DFT results

LuN in Fm-3m / BLYP / mean atomic volume 13.9 Å³ per atom [experiment: volume = 13.53 Å³/atom (diffraction)]
C15 ScAl2 / HSEsol / mean atomic volume 17.7 Å³ per atom